Calculated properties

HfMnC in P-62m, -0.8% biaxial strain in the (0001) plane by r2SCAN meta-GGA => unit-cell edge length a 6.059 Å, lattice constant c 3.094 Å, density 12.43 g/cc, average nearest-neighbor distance ⟨dNN⟩ 2.268 Å, minimum distance from Mn to its nearest neighbors 2.124 Å, largest Mn–ligand distance in the first coordination shell 2.646 Å
YScAl4N6 in Pm by GGA-PBEsol => unit-cell edge length a 5.260 Å, b-axis lattice constant 3.046 Å, lattice constant c 7.445 Å, density 4.535 g/cc, average nearest-neighbor distance ⟨dNN⟩ 2.091 Å, interaxial angle β in the conventional cell 90.16 degrees
calcium magnesium arsenide CaMg5As4 in P-3m1, under biaxial strain of +2% in the (0001) plane by HSE06 hybrid DFT => unit-cell edge length a 4.390 Å, lattice constant c 13.67 Å, density 3.357 g/cc, average nearest-neighbor distance ⟨dNN⟩ 2.733 Å, minimum distance from Ca to its nearest neighbors 3.097 Å, largest Ca–ligand distance in the first coordination shell 3.097 Å
FeCo3Ni3 intermetallic in P63/m, under biaxial strain of -3.6% in the (0001) plane by GGA-PBEsol => unit-cell edge length a 6.278 Å, lattice constant c 4.068 Å, density 9.773 g/cc, average nearest-neighbor distance ⟨dNN⟩ 2.356 Å, minimum distance from Co to its nearest neighbors 2.345 Å, largest Co–ligand distance in the first coordination shell 2.459 Å
strontium ruthenium oxide SrRu2O6 in P-31m, under biaxial strain of +1.5% in the (11-20) plane by r2SCAN meta-GGA => unit-cell edge length a 5.307 Å, lattice constant c 5.193 Å, density 5.132 g/cc, average nearest-neighbor distance ⟨dNN⟩ 1.999 Å, minimum distance from Ru to its nearest neighbors 1.925 Å, largest Ru–ligand distance in the first coordination shell 1.940 Å; vs experimental value: unstrained SrRu2O6 (P-31m): a = 5.204, c = 5.234 Å (295 K, X-ray powder diffraction)
Cu6Sn intermetallic in R-3m by r2SCAN meta-GGA => unit-cell edge length a 4.162 Å, lattice constant c 18.22 Å, density 9.113 g/cc, average nearest-neighbor distance ⟨dNN⟩ 2.461 Å
copper gallium aluminum oxide Cu2GaAlO4 in P-3m1 by r2SCAN meta-GGA => unit-cell edge length a 2.908 Å, lattice constant c 11.40 Å, density 5.724 g/cc, average nearest-neighbor distance ⟨dNN⟩ 1.883 Å, minimum distance from Ga to its nearest neighbors 1.972 Å, largest Ga–ligand distance in the first coordination shell 1.972 Å
indium gallium aluminum phosphide In4Ga2AlP7 in R3m, +0.5% uniaxial deformation along [1-100] by r2SCAN meta-GGA => unit-cell edge length a 4.051 Å, lattice constant c 69.41 Å, density 4.269 g/cc, average nearest-neighbor distance ⟨dNN⟩ 2.429 Å, minimum distance from P to its nearest neighbors 2.354 Å, largest P–ligand distance in the first coordination shell 2.561 Å
aluminum gallium lead bromide AlGaPbBr6 in R3, -0.5% uniaxial deformation along [11-20] by r²SCAN+D3(BJ) => unit-cell edge length a 6.850 Å, lattice constant c 22.27 Å, density 4.327 g/cc, average nearest-neighbor distance ⟨dNN⟩ 2.448 Å, minimum distance from Al to its nearest neighbors 2.324 Å, largest Al–ligand distance in the first coordination shell 2.435 Å
potassium iron fluoride KFe4F13 in I-4 by PBE+U => unit-cell edge length a 9.289 Å, lattice constant c 5.021 Å
TiAu4 intermetallic in Pnma, under biaxial strain of +0.75% in the (001) plane by r2SCAN meta-GGA => unit-cell edge length a 5.018 Å, b-axis lattice constant 4.852 Å, lattice constant c 14.08 Å, density 16.19 g/cc, average nearest-neighbor distance ⟨dNN⟩ 2.775 Å, minimum distance from Au to its nearest neighbors 2.761 Å
C2N2S2Se in Pnma, external pressure of 1 GPa by r²SCAN+D3(BJ) => unit-cell edge length a 9.508 Å, b-axis lattice constant 12.65 Å, lattice constant c 4.196 Å, density 2.567 g/cc, average nearest-neighbor distance ⟨dNN⟩ 1.461 Å; vs experimental value: C2N2S2Se (Pnma): a = 9.89, b = 13.036, c = 4.423 Å (diffraction, on the paper's own axes)
shandite-type Ni3In2Se2 by GGA-PBEsol => unit-cell edge length a 5.349 Å, lattice constant c 14.08 Å, density 8.047 g/cc, average nearest-neighbor distance ⟨dNN⟩ 2.405 Å, minimum distance from Ni to its nearest neighbors 2.270 Å, largest Ni–ligand distance in the first coordination shell 2.270 Å; vs experimental value: a = 5.43, c = 14.24 Å (295 K, powder XRD)
Mg2Zn3O5 in Imm2, -4.5% biaxial strain in the (001) plane by r2SCAN meta-GGA => unit-cell edge length a 3.091 Å, b-axis lattice constant 15.43 Å, lattice constant c 4.813 Å, density 4.699 g/cc, average nearest-neighbor distance ⟨dNN⟩ 1.949 Å, minimum distance from Mg to its nearest neighbors 1.941 Å
Mg3Sc2Co2 intermetallic in C2/m by r2SCAN meta-GGA => unit-cell edge length a 9.652 Å, b-axis lattice constant 4.012 Å, lattice constant c 6.707 Å, density 3.624 g/cc, average nearest-neighbor distance ⟨dNN⟩ 2.518 Å, interaxial angle β in the conventional cell 97.98 degrees
hafnium ruthenium bromide HfRuBr6 in P-31m by r²SCAN+rVV10 (remark: doubtful: two programs disagree under rev-vdW-DF2) => unit-cell edge length a 6.589 Å
SrNiSn2Ge in I4mm by r2SCAN meta-GGA => unit-cell edge length a 4.621 Å, lattice constant c 10.58 Å, density 6.708 g/cc, average nearest-neighbor distance ⟨dNN⟩ 2.623 Å
C8H8N4O2 in P21/c, external pressure of 2 GPa by HSE06+D3 => unit-cell edge length a 6.476 Å, b-axis lattice constant 3.754 Å, lattice constant c 14.93 Å, density 1.794 g/cc, average nearest-neighbor distance ⟨dNN⟩ 1.134 Å, minimum distance from H to its nearest neighbors 1.007 Å
Sc3Au2Al2Zn2 intermetallic in Cm by r2SCAN meta-GGA => unit-cell edge length a 9.905 Å, b-axis lattice constant 4.412 Å, lattice constant c 8.352 Å, density 7.331 g/cc, average nearest-neighbor distance ⟨dNN⟩ 2.672 Å, interaxial angle β in the conventional cell 117.7 degrees
SrAg2S2 in I41/amd by HSE06 hybrid DFT => unit-cell edge length a 6.160 Å, lattice constant c 12.81 Å, density 5.023 g/cc, average nearest-neighbor distance ⟨dNN⟩ 2.504 Å, minimum distance from S to its nearest neighbors 2.385 Å, largest S–ligand distance in the first coordination shell 2.385 Å
RuCu3Al8 in C222, +3.6% biaxial strain in the (010) plane by r2SCAN meta-GGA => unit-cell edge length a 5.077 Å, b-axis lattice constant 8.127 Å, lattice constant c 8.850 Å, density 4.615 g/cc, average nearest-neighbor distance ⟨dNN⟩ 2.545 Å, minimum distance from Cu to its nearest neighbors 2.521 Å
D019 Ti3Sn in P63/mmc, under biaxial strain of +2% in the (0001) plane by r2SCAN meta-GGA => unit-cell edge length a 6.009 Å, lattice constant c 4.693 Å, density 5.936 g/cc, average nearest-neighbor distance ⟨dNN⟩ 2.909 Å, minimum distance from Ti to its nearest neighbors 2.900 Å, largest Ti–ligand distance in the first coordination shell 3.057 Å; vs experimental value: unstrained Ti3Sn (Ni3Sn type, P63/mmc): a = 5.9 Å; unstrained Ti3Sn (P63/mmc): density 6 g/cm³
tetrafluorobenzene in P21/c by rVV10 => unit-cell edge length a 4.451 Å, b-axis lattice constant 10.03 Å, density 1.906 g/cc, average nearest-neighbor distance ⟨dNN⟩ 1.271 Å, interaxial angle β in the conventional cell 107.3 degrees; vs experimental value: a = 4.472, b = 10.285, c = 6.342 Å (single crystal, 135 K, single-crystal diffraction, on the paper's own axes)
Al3B4N6As in R3m by r2SCAN meta-GGA => unit-cell edge length a 2.929 Å, lattice constant c 50.73 Å, density 3.743 g/cc, average nearest-neighbor distance ⟨dNN⟩ 1.659 Å, minimum distance from As to its nearest neighbors 1.937 Å
CH7N7O4 in Pc, external pressure of 4 GPa by r²SCAN+D3(BJ) => unit-cell edge length a 3.178 Å, b-axis lattice constant 6.951 Å, lattice constant c 13.47 Å, density 2.045 g/cc, average nearest-neighbor distance ⟨dNN⟩ 1.114 Å, minimum distance from H to its nearest neighbors 1.005 Å; vs experimental value: CH7N7O4 (Pc): a = 3.599 Å (single crystal, 293 K, single-crystal X-ray diffraction, on the paper's own axes)
MgCdSn4O6 in Pm, -1% biaxial strain in the (001) plane by r²SCAN+D3(BJ) => unit-cell edge length a 5.608 Å, b-axis lattice constant 3.927 Å, lattice constant c 9.372 Å, density 5.694 g/cc, average nearest-neighbor distance ⟨dNN⟩ 2.087 Å, minimum distance from Mg to its nearest neighbors 1.938 Å
niobium vanadium oxide NbVO5 in Cc by r2SCAN meta-GGA => unit-cell edge length a 12.36 Å, b-axis lattice constant 4.780 Å, lattice constant c 5.502 Å, density 4.728 g/cc, average nearest-neighbor distance ⟨dNN⟩ 1.775 Å, interaxial angle β in the conventional cell 104.6 degrees
hafnium titanium telluride Hf2TiTe6 in C2/m by r²SCAN+D3(BJ) => unit-cell edge length a 17.82 Å, b-axis lattice constant 3.898 Å, lattice constant c 8.278 Å, density 7.099 g/cc, average nearest-neighbor distance ⟨dNN⟩ 2.824 Å, interaxial angle β in the conventional cell 107.8 degrees
silver scandium aluminum selenide AgSc4AlSe8 in P-42m by HSE06 hybrid DFT => unit-cell edge length a 5.997 Å, lattice constant c 11.46 Å, density 3.812 g/cc, average nearest-neighbor distance ⟨dNN⟩ 2.490 Å, minimum distance from Ag to its nearest neighbors 2.677 Å, largest Ag–ligand distance in the first coordination shell 2.677 Å
lithium sodium aluminum selenide LiNaAl2Se4 in Fmm2 by HSE06 hybrid DFT => unit-cell edge length a 7.832 Å, b-axis lattice constant 7.833 Å, lattice constant c 12.94 Å, density 3.346 g/cc, average nearest-neighbor distance ⟨dNN⟩ 2.479 Å
Ag2CdSnSSe3 in Cm by r2SCAN meta-GGA => unit-cell edge length a 8.349 Å, b-axis lattice constant 8.453 Å, lattice constant c 7.409 Å, density 5.486 g/cc, average nearest-neighbor distance ⟨dNN⟩ 2.520 Å
C6H10F6N2Si in P2/c by HSE06+D3 => unit-cell edge length a 5.540 Å, b-axis lattice constant 11.15 Å, lattice constant c 9.368 Å, density 1.779 g/cc, average nearest-neighbor distance ⟨dNN⟩ 1.261 Å, interaxial angle β in the conventional cell 125.5 degrees